## GeBiSbTe4 [C2/m, no. 12], (001) biaxial strain, ε = -1.6%
DFT-PBEsol results
lattice constant a: 26.01 Å
b: 4.193 Å
lattice constant c: 7.561 Å
mass density: 7.409 g/cm3
avg. NN distance r$_{NN}$: 2.974 Å
shortest Sb nearest-neighbour distance: 2.985 Å

## HfO$_4$Sn [P2$_1$/c, No. 14]
DFT-PBEsol results
lowest q = 0 optical phonon frequency ν$_{opt}$ (minus sign if imaginary): 86.85 cm-1
mean high-frequency relative permittivity: 4.587
long-wavelength index of refraction (isotropic average): 2.142

## O$_4$RuV [Cmmm, No. 65], in the NbRuO$_4$ lattice
DFT-PBE results
net magnetic moment μ: 0.00 Bohr magnetons per atom

## Al2PAs [R-3m]
DFT-PBEsol results
mean atomic volume: 17.0 A^3/atom

## O$_4$TiZr [P2$_1$/m, No. 11], pressurized to 15 GPa
DFT-PBE results
mean atomic volume: 10.3 A^3/atom

## Ge$_2$SbTe$_5$Y [P3m1, No. 156]
DFT-PBEsol results
remark: doubtful: it includes the strain energy of another functional's geometry
E$_f$: -0.47 eV per atom

## O$_6$Pb$_2$TiZr [P4mm, No. 99], (001) biaxial strain, ε = -1.2%
DFT-PBEsol results
mean atomic volume: 13.4 A^3/atom

## AlBNP [Cm, No. 8]
DFT (r2SCAN) results
electronic density of states near the Fermi level (within about 0.2 eV): 0.088 states/eV per atom

## GeSi$_3$ [P$\bar{4}$m2, No. 115], (100) biaxial strain, ε = -3%
B3LYP results
calculated smallest direct gap: 1.380 eV

## 4H-CSi [P6$_3$mc, No. 186], +1.5% (0001) biaxial strain, out-of-plane dimension fixed
CHGNet 0.3.0+D3(BJ) (machine-learned potential) results
strain energy per atom: 6.640 meV atom⁻¹
avg. in-plane stress (+ = tension): 6.663 GPa

## N$_2$TaZr [P$\bar{6}$m2, No. 187], -1.5% strain applied along the [11$\bar{2}$0] axis
PET-MAD-S 1.6 (machine-learned potential) results
remark: without LO-TO splitting
maximum zone-center phonon frequency (no LO-TO splitting): 701 cm-1

## Zn6Te5Se [P31m]
MACE-MPA-0 (machine-learned potential) results
E$_f$: -0.53 eV per atom

## Al$_3$GaN$_4$ [P$\bar{4}$3m, No. 215], pressurized to 12 GPa
PBEsol+D3 results
calculated VBM–CBM gap: 3.34 eV
observed: Al0.75Ga0.25N (alloy, wurtzite, P63mc): band gap 5.25 eV (film, 300 K, deep-UV photoluminescence)

## Fe2S3 [R-3c]
DFT-PBE results
remark: doubtful
electronic density of states near the Fermi level (within about 0.2 eV): 0.413 states/eV per atom

## ClIMn, ultrathin sheet
DFT-PBE results
remark: not the ground state; doubtful
ionisation energy: 5.30 eV

## WC-type MoN
PET-MAD-S 1.6 (machine-learned potential) results
shear modulus (VRH average): 113.7 GPa
VRH-averaged elastic modulus E: 297.8 GPa
elastic stiffness constant C$_{11}$: 416.8 GPa
elastic stiffness constant C$_{12}$: 173.6 GPa
elastic stiffness constant C$_{13}$: 166.1 GPa
elastic stiffness constant C$_{33}$: 512.0 GPa
observed: MoN (P63mc): shear modulus 190 GPa (ultrasonic sound velocities)

## Cu4ClI3 [Cm], at 1 GPa
DFT-PBEsol results
average electron effective mass: 0.18 m_e

## AlGa$_7$Sb$_8$ [P$\bar{4}$m2, No. 115]
PET-OMat-S (machine-learned potential) results
mean atomic volume: 30.0 A^3/atom

## LiNbO3-type MgO$_3$Si, -1.5% strain applied along the [0001] axis
MACE-MPA-0 (machine-learned potential) results
strain energy per atom: 2.084 meV atom⁻¹
σ (uniaxial, tension positive): -5.213 GPa

## ZrTaSnSe6 [P3m1], at 4 GPa
PBE+D3(BJ) results
lattice constant a: 3.604 Å
lattice constant c: 17.40 Å
mass density: 7.336 g/cm3
avg. NN distance r$_{NN}$: 2.641 Å
mean distance d$_{avg}$ of the 6 nearest atoms from the Zr site: 2.652 Å

## AlMg$_2$O$_6$Ta [Fm$\bar{3}$m, No. 225]
DFT-PBE results
average electron effective mass: 0.31 m_e

## Ni$_6$PdPtSi$_8$ [Pm, No. 6]
MACE-MPA-0 (machine-learned potential) results
shear modulus (VRH average): 68.57 GPa
VRH-averaged elastic modulus E: 180.1 GPa

## CuFe$_2$O$_6$Sr$_3$ [P4/mmm, No. 123], (001) biaxial strain, ε = -1.6%
PET-OMat-S (machine-learned potential) results
mean atomic volume: 13.8 A^3/atom

## B$_2$CTe [P3m1, No. 156]
DFT (LDA) results
E$_f$: 0.86 eV per atom